1. PdFe (Pm-3m), at 7.5 GPa: SCAN net magnetic moment μ 1.74 μB per atom; vs measured: Fe0.5Pd0.5 (alloy, Fm-3m) at ambient pressure: saturation moment per atom = 1.586 μB
2. trigonal CuCd2ZnO4 (No. 156): PBEsol (remark: doubtful: the run may have ended in a false, metastable or unconverged electronic or spin state) net magnetic moment μ 0.00 μB per atom
3. trigonal La3Ga5VO14 (No. 150): PBE+U net magnetic moment μ 0.04 μB per atom
4. tetragonal FeNi2Ge (No. 123): r2SCAN (remark: not the ground state) net magnetic moment μ 0.83 μB per atom